C2H12Cl2N8O10Sr (P-1): calculated and measured properties

Volume. Calculations give 10.19 Å³/atom with r²SCAN+rVV10. Measurements give 10.60 Å³/atom (153 K, diffraction).